First-principles data

DFT-r2SCAN predicts that tetragonal B₂AsP (space group I4̄2d) has a lattice thermal conductivity along the most conductive direction at 300 K (BTE, r2SCAN) of 263.17 W m⁻¹ K⁻¹ and a r2SCAN gain in phonon thermal conductivity at 300 K with all elements monoisotopic of 4.3 %. r²SCAN+rVV10 gives ZnSnSb2 (space group I-42d) (temperature: 300) a lattice thermal conductivity along the most conductive direction at 300 K (BTE, r2SCAN) of 12.62 W m⁻¹ K⁻¹, a directionally averaged lattice thermal conductivity κl at 300 K for a monoisotopic composition (Peierls–Boltzmann equation, r2SCAN) of 12.68 W m⁻¹ K⁻¹, a four-phonon scattering rate of heat-carrying phonons normalized to their total rate at 300 K (Boltzmann equation, r2SCAN functional) of 15.3 %, a r2SCAN BTE mean free path Λ50 at 50% thermal conductivity accumulation at 300 K of 188.8 nm, a BTE-calculated LTC along the a axis at 300 K using r2SCAN of 12.62 W m⁻¹ K⁻¹ and a lattice thermal conductivity along the b axis at 300 K (BTE, r2SCAN) of 12.62 W m⁻¹ K⁻¹. In the lab, it shows a thermal conductivity of 4.1 W/(m K) (polycrystal, 85% dense, 295 K, less the electrons' part, laser flash). r²SCAN+rVV10 predicts that orthorhombic Rb₂Tl₂PdSn₂Te₉ (space group Fmmm) (temperature: 300) has a lattice thermal conductivity along the most conductive direction at 300 K (BTE, r2SCAN) of 0.63 W m⁻¹ K⁻¹, a directionally averaged lattice thermal conductivity κl at 300 K for a monoisotopic composition (Peierls–Boltzmann equation, r2SCAN) of 0.47 W m⁻¹ K⁻¹, a four-phonon scattering rate of heat-carrying phonons normalized to their total rate at 300 K (Boltzmann equation, r2SCAN functional) of 15.7 %, a r2SCAN BTE mean free path Λ50 at 50% thermal conductivity accumulation at 300 K of 11.6 nm, a BTE-calculated LTC along the a axis at 300 K using r2SCAN of 0.40 W m⁻¹ K⁻¹ and a lattice thermal conductivity along the b axis at 300 K (BTE, r2SCAN) of 0.39 W m⁻¹ K⁻¹. DFT-r2SCAN gives tetragonal Be₂SnSiP₄ (space group I4̄) a lattice thermal conductivity along the most conductive direction at 300 K (BTE, r2SCAN) of 46.13 W m⁻¹ K⁻¹. DFT-r2SCAN gives chalcopyrite ZnGeAs₂ (space group I4̄2d) (temperature: 300) a lattice thermal conductivity along the most conductive direction at 300 K (BTE, r2SCAN) of 20.13 W m⁻¹ K⁻¹, a directionally averaged lattice thermal conductivity κl at 300 K for a monoisotopic composition (Peierls–Boltzmann equation, r2SCAN) of 20.24 W m⁻¹ K⁻¹, a four-phonon scattering rate of heat-carrying phonons normalized to their total rate at 300 K (Boltzmann equation, r2SCAN functional) of 8.3 %, a r2SCAN BTE mean free path Λ50 at 50% thermal conductivity accumulation at 300 K of 210.1 nm, a BTE-calculated LTC along the a axis at 300 K using r2SCAN of 19.37 W m⁻¹ K⁻¹ and a lattice thermal conductivity along the b axis at 300 K (BTE, r2SCAN) of 19.37 W m⁻¹ K⁻¹. As measured, it has a thermal conductivity of 11 W/(m K) (300 K). DFT-r2SCAN predicts that tetragonal YAg₂Zn₂V₃O₁₂ (space group I4₁/acd) (temperature: 300) has a lattice thermal conductivity along the most conductive direction at 300 K (BTE, r2SCAN) of 1.66 W m⁻¹ K⁻¹, a directionally averaged lattice thermal conductivity κl at 300 K for a monoisotopic composition (Peierls–Boltzmann equation, r2SCAN) of 1.42 W m⁻¹ K⁻¹, a four-phonon scattering rate of heat-carrying phonons normalized to their total rate at 300 K (Boltzmann equation, r2SCAN functional) of 11.0 %, a r2SCAN BTE mean free path Λ50 at 50% thermal conductivity accumulation at 300 K of 15.3 nm, a BTE-calculated LTC along the a axis at 300 K using r2SCAN of 1.29 W m⁻¹ K⁻¹ and a lattice thermal conductivity along the b axis at 300 K (BTE, r2SCAN) of 1.29 W m⁻¹ K⁻¹. DFT-r2SCAN predicts that alpha-Ga₂O₃ has a lattice thermal conductivity along the most conductive direction at 300 K (BTE, r2SCAN) of 16.95 W m⁻¹ K⁻¹. DFT-r2SCAN gives orthorhombic MgB₂C₂ (space group Cmce) (temperature: 300) a lattice thermal conductivity along the most conductive direction at 300 K (BTE, r2SCAN) of 34.90 W m⁻¹ K⁻¹, a directionally averaged lattice thermal conductivity κl at 300 K for a monoisotopic composition (Peierls–Boltzmann equation, r2SCAN) of 28.19 W m⁻¹ K⁻¹, a four-phonon scattering rate of heat-carrying phonons normalized to their total rate at 300 K (Boltzmann equation, r2SCAN functional) of 3.8 %, a r2SCAN BTE mean free path Λ50 at 50% thermal conductivity accumulation at 300 K of 19.8 nm, a BTE-calculated LTC along the a axis at 300 K using r2SCAN of 29.84 W m⁻¹ K⁻¹ and a lattice thermal conductivity along the b axis at 300 K (BTE, r2SCAN) of 34.90 W m⁻¹ K⁻¹. r²SCAN+rVV10 gives monoclinic LiIn₃GaP₃TeS (space group C2) a lattice thermal conductivity along the most conductive direction at 300 K (BTE, r2SCAN) of 11.18 W m⁻¹ K⁻¹. DFT-r2SCAN gives IrPS (space group Pca21) (temperature: 300) a lattice thermal conductivity along the most conductive direction at 300 K (BTE, r2SCAN) of 53.52 W m⁻¹ K⁻¹, a directionally averaged lattice thermal conductivity κl at 300 K for a monoisotopic composition (Peierls–Boltzmann equation, r2SCAN) of 51.31 W m⁻¹ K⁻¹, a four-phonon scattering rate of heat-carrying phonons normalized to their total rate at 300 K (Boltzmann equation, r2SCAN functional) of 2.3 %, a r2SCAN BTE mean free path Λ50 at 50% thermal conductivity accumulation at 300 K of 264.2 nm, a BTE-calculated LTC along the a axis at 300 K using r2SCAN of 52.65 W m⁻¹ K⁻¹ and a lattice thermal conductivity along the b axis at 300 K (BTE, r2SCAN) of 45.07 W m⁻¹ K⁻¹. DFT-r2SCAN predicts that Zn3GaO3N (space group P3m1) (temperature: 300) has a lattice thermal conductivity along the most conductive direction at 300 K (BTE, r2SCAN) of 47.96 W m⁻¹ K⁻¹, a directionally averaged lattice thermal conductivity κl at 300 K for a monoisotopic composition (Peierls–Boltzmann equation, r2SCAN) of 47.14 W m⁻¹ K⁻¹, a four-phonon scattering rate of heat-carrying phonons normalized to their total rate at 300 K (Boltzmann equation, r2SCAN functional) of 9.9 %, a r2SCAN BTE mean free path Λ50 at 50% thermal conductivity accumulation at 300 K of 157.7 nm, a BTE-calculated LTC along the a axis at 300 K using r2SCAN of 47.96 W m⁻¹ K⁻¹ and a lattice thermal conductivity along the b axis at 300 K (BTE, r2SCAN) of 47.96 W m⁻¹ K⁻¹. r²SCAN+rVV10 predicts that monoclinic PbSnS₂ (space group P2₁/c) (temperature: 300) has a lattice thermal conductivity along the most conductive direction at 300 K (BTE, r2SCAN) of 1.75 W m⁻¹ K⁻¹, a directionally averaged lattice thermal conductivity κl at 300 K for a monoisotopic composition (Peierls–Boltzmann equation, r2SCAN) of 1.31 W m⁻¹ K⁻¹, a four-phonon scattering rate of heat-carrying phonons normalized to their total rate at 300 K (Boltzmann equation, r2SCAN functional) of 9.4 %, a r2SCAN BTE mean free path Λ50 at 50% thermal conductivity accumulation at 300 K of 14.6 nm, a BTE-calculated LTC along the a axis at 300 K using r2SCAN of 1.45 W m⁻¹ K⁻¹ and a lattice thermal conductivity along the b axis at 300 K (BTE, r2SCAN) of 0.82 W m⁻¹ K⁻¹. Experimentally, PbSnS2 (alloy, Pnma) has a thermal conductivity of 1.16 W/(m K) (in the basal plane, 295 K). r²SCAN+rVV10 predicts that Lu2O2Se (space group P-3m1) (temperature: 300) has a lattice thermal conductivity along the most conductive direction at 300 K (BTE, r2SCAN) of 18.34 W m⁻¹ K⁻¹, a directionally averaged lattice thermal conductivity κl at 300 K for a monoisotopic composition (Peierls–Boltzmann equation, r2SCAN) of 16.39 W m⁻¹ K⁻¹, a four-phonon scattering rate of heat-carrying phonons normalized to their total rate at 300 K (Boltzmann equation, r2SCAN functional) of 6.1 %, a r2SCAN BTE mean free path Λ50 at 50% thermal conductivity accumulation at 300 K of 42.7 nm, a BTE-calculated LTC along the a axis at 300 K using r2SCAN of 18.34 W m⁻¹ K⁻¹ and a lattice thermal conductivity along the b axis at 300 K (BTE, r2SCAN) of 18.34 W m⁻¹ K⁻¹. DFT-r2SCAN gives tetragonal CuAl₃Sb₂Te₂ (space group P4̄m2) a lattice thermal conductivity along the most conductive direction at 300 K (BTE, r2SCAN) of 16.07 W m⁻¹ K⁻¹. r²SCAN+rVV10 predicts that orthorhombic ZnBe₃Se₄ (space group Pmn2₁) (temperature: 300) has a lattice thermal conductivity along the most conductive direction at 300 K (BTE, r2SCAN) of 25.85 W m⁻¹ K⁻¹, a directionally averaged lattice thermal conductivity κl at 300 K for a monoisotopic composition (Peierls–Boltzmann equation, r2SCAN) of 26.75 W m⁻¹ K⁻¹, a four-phonon scattering rate of heat-carrying phonons normalized to their total rate at 300 K (Boltzmann equation, r2SCAN functional) of 5.8 %, a r2SCAN BTE mean free path Λ50 at 50% thermal conductivity accumulation at 300 K of 246.4 nm, a BTE-calculated LTC along the a axis at 300 K using r2SCAN of 23.23 W m⁻¹ K⁻¹ and a lattice thermal conductivity along the b axis at 300 K (BTE, r2SCAN) of 21.99 W m⁻¹ K⁻¹. DFT-r2SCAN gives orthorhombic ZrSnO₄ (space group Pca2₁) a lattice thermal conductivity along the most conductive direction at 300 K (BTE, r2SCAN) of 10.30 W m⁻¹ K⁻¹. DFT-r2SCAN predicts that scheelite HfGeO₄ (temperature: 300) has a lattice thermal conductivity along the most conductive direction at 300 K (BTE, r2SCAN) of 13.70 W m⁻¹ K⁻¹, a directionally averaged lattice thermal conductivity κl at 300 K for a monoisotopic composition (Peierls–Boltzmann equation, r2SCAN) of 12.46 W m⁻¹ K⁻¹, a four-phonon scattering rate of heat-carrying phonons normalized to their total rate at 300 K (Boltzmann equation, r2SCAN functional) of 2.1 %, a r2SCAN BTE mean free path Λ50 at 50% thermal conductivity accumulation at 300 K of 56.6 nm, a BTE-calculated LTC along the a axis at 300 K using r2SCAN of 13.70 W m⁻¹ K⁻¹ and a lattice thermal conductivity along the b axis at 300 K (BTE, r2SCAN) of 13.70 W m⁻¹ K⁻¹. DFT-r2SCAN gives Li2AgTaTe4 (space group P-42m) (temperature: 300) a lattice thermal conductivity along the most conductive direction at 300 K (BTE, r2SCAN) of 2.89 W m⁻¹ K⁻¹, a directionally averaged lattice thermal conductivity κl at 300 K for a monoisotopic composition (Peierls–Boltzmann equation, r2SCAN) of 1.86 W m⁻¹ K⁻¹, a 4-phonon to total scattering rate ratio τ_4ph⁻¹/τ_tot⁻¹ for heat-carrying modes at 300 K (r2SCAN) of 40 %, a r2SCAN BTE mean free path Λ50 at 50% thermal conductivity accumulation at 300 K of 68.7 nm, a BTE-calculated LTC along the a axis at 300 K using r2SCAN of 1.32 W m⁻¹ K⁻¹ and a lattice thermal conductivity along the b axis at 300 K (BTE, r2SCAN) of 1.32 W m⁻¹ K⁻¹. r²SCAN+rVV10 gives orthorhombic PtSiS (space group Pbca) a lattice thermal conductivity along the most conductive direction at 300 K (BTE, r2SCAN) of 33.64 W m⁻¹ K⁻¹. DFT-r2SCAN predicts that tetragonal Li₂BeSiS₄ (space group I4̄) (temperature: 300) has a lattice thermal conductivity along the most conductive direction at 300 K (BTE, r2SCAN) of 17.37 W m⁻¹ K⁻¹, a directionally averaged lattice thermal conductivity κl at 300 K for a monoisotopic composition (Peierls–Boltzmann equation, r2SCAN) of 16.05 W m⁻¹ K⁻¹, a four-phonon scattering rate of heat-carrying phonons normalized to their total rate at 300 K (Boltzmann equation, r2SCAN functional) of 7.9 %, a r2SCAN BTE mean free path Λ50 at 50% thermal conductivity accumulation at 300 K of 82.9 nm, a BTE-calculated LTC along the a axis at 300 K using r2SCAN of 15.01 W m⁻¹ K⁻¹ and a lattice thermal conductivity along the b axis at 300 K (BTE, r2SCAN) of 15.01 W m⁻¹ K⁻¹. DFT-r2SCAN predicts that orthorhombic K₂NiP₂ (space group Cmcm) (temperature: 300) has a lattice thermal conductivity along the most conductive direction at 300 K (BTE, r2SCAN) of 2.26 W m⁻¹ K⁻¹, a directionally averaged lattice thermal conductivity κl at 300 K for a monoisotopic composition (Peierls–Boltzmann equation, r2SCAN) of 1.62 W m⁻¹ K⁻¹, a four-phonon scattering rate of heat-carrying phonons normalized to their total rate at 300 K (Boltzmann equation, r2SCAN functional) of 13.1 %, a r2SCAN BTE mean free path Λ50 at 50% thermal conductivity accumulation at 300 K of 11.5 nm, a BTE-calculated LTC along the a axis at 300 K using r2SCAN of 1.45 W m⁻¹ K⁻¹ and a lattice thermal conductivity along the b axis at 300 K (BTE, r2SCAN) of 1.13 W m⁻¹ K⁻¹. DFT-r2SCAN predicts that monoclinic AlSbO₄ (space group P2/c) has a lattice thermal conductivity along the most conductive direction at 300 K (BTE, r2SCAN) of 28.35 W m⁻¹ K⁻¹ and a phonon thermal conductivity divided by linear expansion coefficient at 300 K from r2SCAN of 5.06 MW/m. r²SCAN+rVV10 gives hexagonal OsV₂S₆ (space group P6₃/mcm) (temperature: 300) a lattice thermal conductivity along the most conductive direction at 300 K (BTE, r2SCAN) of 50.84 W m⁻¹ K⁻¹, a directionally averaged lattice thermal conductivity κl at 300 K for a monoisotopic composition (Peierls–Boltzmann equation, r2SCAN) of 35.31 W m⁻¹ K⁻¹, a four-phonon scattering rate of heat-carrying phonons normalized to their total rate at 300 K (Boltzmann equation, r2SCAN functional) of 2.0 %, a r2SCAN BTE mean free path Λ50 at 50% thermal conductivity accumulation at 300 K of 176.4 nm, a BTE-calculated LTC along the a axis at 300 K using r2SCAN of 50.84 W m⁻¹ K⁻¹ and a lattice thermal conductivity along the b axis at 300 K (BTE, r2SCAN) of 50.84 W m⁻¹ K⁻¹. DFT-r2SCAN predicts that spinel MgGa₂O₄ (space group Fd3̄m) (temperature: 300) has a lattice thermal conductivity along the most conductive direction at 300 K (BTE, r2SCAN) of 22.45 W m⁻¹ K⁻¹, a directionally averaged lattice thermal conductivity κl at 300 K for a monoisotopic composition (Peierls–Boltzmann equation, r2SCAN) of 22.74 W m⁻¹ K⁻¹, a four-phonon scattering rate of heat-carrying phonons normalized to their total rate at 300 K (Boltzmann equation, r2SCAN functional) of 2.9 %, a r2SCAN BTE mean free path Λ50 at 50% thermal conductivity accumulation at 300 K of 151.2 nm, a BTE-calculated LTC along the a axis at 300 K using r2SCAN of 22.45 W m⁻¹ K⁻¹ and a lattice thermal conductivity along the b axis at 300 K (BTE, r2SCAN) of 22.45 W m⁻¹ K⁻¹. Experimentally, it has a thermal conductivity of 16.26 W/(m K) (spinel, single crystal, 298 K). DFT-r2SCAN gives RbHg2AlTe4 (space group P3121) (temperature: 300) a lattice thermal conductivity along the most conductive direction at 300 K (BTE, r2SCAN) of 0.39 W m⁻¹ K⁻¹, a directionally averaged lattice thermal conductivity κl at 300 K for a monoisotopic composition (Peierls–Boltzmann equation, r2SCAN) of 0.32 W m⁻¹ K⁻¹, a four-phonon scattering rate of heat-carrying phonons normalized to their total rate at 300 K (Boltzmann equation, r2SCAN functional) of 16.0 %, a r2SCAN BTE mean free path Λ50 at 50% thermal conductivity accumulation at 300 K of 14.3 nm, a BTE-calculated LTC along the a axis at 300 K using r2SCAN of 0.39 W m⁻¹ K⁻¹ and a lattice thermal conductivity along the b axis at 300 K (BTE, r2SCAN) of 0.39 W m⁻¹ K⁻¹. DFT-r2SCAN predicts that rhombohedral Ga₃Rh₅O₁₂ (space group R3) (temperature: 300) has a lattice thermal conductivity along the most conductive direction at 300 K (BTE, r2SCAN) of 23.77 W m⁻¹ K⁻¹, a directionally averaged lattice thermal conductivity κl at 300 K for a monoisotopic composition (Peierls–Boltzmann equation, r2SCAN) of 23.27 W m⁻¹ K⁻¹, a four-phonon scattering rate of heat-carrying phonons normalized to their total rate at 300 K (Boltzmann equation, r2SCAN functional) of 3.1 %, a r2SCAN BTE mean free path Λ50 at 50% thermal conductivity accumulation at 300 K of 138.7 nm, a BTE-calculated LTC along the a axis at 300 K using r2SCAN of 22.87 W m⁻¹ K⁻¹ and a lattice thermal conductivity along the b axis at 300 K (BTE, r2SCAN) of 22.87 W m⁻¹ K⁻¹. r²SCAN+rVV10 predicts that monoclinic TlCu₂TaTe₄ (space group C2) (temperature: 300) has a lattice thermal conductivity along the most conductive direction at 300 K (BTE, r2SCAN) of 0.38 W m⁻¹ K⁻¹, a directionally averaged lattice thermal conductivity κl at 300 K for a monoisotopic composition (Peierls–Boltzmann equation, r2SCAN) of 0.28 W m⁻¹ K⁻¹, a four-phonon scattering rate of heat-carrying phonons normalized to their total rate at 300 K (Boltzmann equation, r2SCAN functional) of 23.0 %, a r2SCAN BTE mean free path Λ50 at 50% thermal conductivity accumulation at 300 K of 2.8 nm, a BTE-calculated LTC along the a axis at 300 K using r2SCAN of 0.17 W m⁻¹ K⁻¹ and a lattice thermal conductivity along the b axis at 300 K (BTE, r2SCAN) of 0.38 W m⁻¹ K⁻¹. DFT-r2SCAN gives Sr3Zn3Sb4 (space group I-43d) (temperature: 300) a lattice thermal conductivity along the most conductive direction at 300 K (BTE, r2SCAN) of 1.06 W m⁻¹ K⁻¹, a four-phonon scattering rate of heat-carrying phonons normalized to their total rate at 300 K (Boltzmann equation, r2SCAN functional) of 6.8 %, a r2SCAN BTE mean free path Λ50 at 50% thermal conductivity accumulation at 300 K of 21.4 nm, a BTE-calculated LTC along the a axis at 300 K using r2SCAN of 1.06 W m⁻¹ K⁻¹, a lattice thermal conductivity along the b axis at 300 K (BTE, r2SCAN) of 1.06 W m⁻¹ K⁻¹ and a lattice thermal conductivity κL in the c direction at 300 K from the phonon BTE with the r2SCAN functional of 1.06 W m⁻¹ K⁻¹. DFT-r2SCAN gives monoclinic Sc₂TiO₅ (space group Cm) (temperature: 300) a lattice thermal conductivity along the most conductive direction at 300 K (BTE, r2SCAN) of 10.02 W m⁻¹ K⁻¹, a directionally averaged lattice thermal conductivity κl at 300 K for a monoisotopic composition (Peierls–Boltzmann equation, r2SCAN) of 8.08 W m⁻¹ K⁻¹, a four-phonon scattering rate of heat-carrying phonons normalized to their total rate at 300 K (Boltzmann equation, r2SCAN functional) of 5.3 %, a r2SCAN BTE mean free path Λ50 at 50% thermal conductivity accumulation at 300 K of 31.4 nm, a BTE-calculated LTC along the a axis at 300 K using r2SCAN of 5.91 W m⁻¹ K⁻¹ and a lattice thermal conductivity along the b axis at 300 K (BTE, r2SCAN) of 10.02 W m⁻¹ K⁻¹. DFT-r2SCAN predicts that tetragonal TcAlGe (space group P4/mmm) (temperature: 300) (remark: without scattering by electrons; metallic, and in good metals electrons carry most of the heat; the lattice part leaves out scattering by electrons, so may be too high) has a lattice thermal conductivity along the most conductive direction at 300 K (BTE, r2SCAN) of 14.49 W m⁻¹ K⁻¹, a directionally averaged lattice thermal conductivity κl at 300 K for a monoisotopic composition (Peierls–Boltzmann equation, r2SCAN) of 13.49 W m⁻¹ K⁻¹, a BTE-calculated LTC along the a axis at 300 K using r2SCAN of 14.49 W m⁻¹ K⁻¹, a lattice thermal conductivity along the b axis at 300 K (BTE, r2SCAN) of 14.49 W m⁻¹ K⁻¹ and a lattice thermal conductivity κL in the c direction at 300 K from the phonon BTE with the r2SCAN functional of 9.41 W m⁻¹ K⁻¹. DFT-r2SCAN gives trigonal Al₂Ta₆O₁₁ (space group P3̄m1) (temperature: 300) a lattice thermal conductivity along the most conductive direction at 300 K (BTE, r2SCAN) of 28.15 W m⁻¹ K⁻¹, a directionally averaged lattice thermal conductivity κl at 300 K for a monoisotopic composition (Peierls–Boltzmann equation, r2SCAN) of 24.76 W m⁻¹ K⁻¹, a four-phonon scattering rate of heat-carrying phonons normalized to their total rate at 300 K (Boltzmann equation, r2SCAN functional) of 1.7 %, a r2SCAN BTE mean free path Λ50 at 50% thermal conductivity accumulation at 300 K of 206.4 nm, a BTE-calculated LTC along the a axis at 300 K using r2SCAN of 28.15 W m⁻¹ K⁻¹ and a lattice thermal conductivity along the b axis at 300 K (BTE, r2SCAN) of 28.15 W m⁻¹ K⁻¹. r²SCAN+rVV10 predicts that tetragonal Rb₂MgSnTe₄ (space group I4̄2m) (temperature: 300) has a lattice thermal conductivity along the most conductive direction at 300 K (BTE, r2SCAN) of 1.81 W m⁻¹ K⁻¹, a directionally averaged lattice thermal conductivity κl at 300 K for a monoisotopic composition (Peierls–Boltzmann equation, r2SCAN) of 1.24 W m⁻¹ K⁻¹, a four-phonon scattering rate of heat-carrying phonons normalized to their total rate at 300 K (Boltzmann equation, r2SCAN functional) of 12.0 %, a r2SCAN BTE mean free path Λ50 at 50% thermal conductivity accumulation at 300 K of 14.4 nm, a BTE-calculated LTC along the a axis at 300 K using r2SCAN of 0.91 W m⁻¹ K⁻¹ and a lattice thermal conductivity along the b axis at 300 K (BTE, r2SCAN) of 0.91 W m⁻¹ K⁻¹.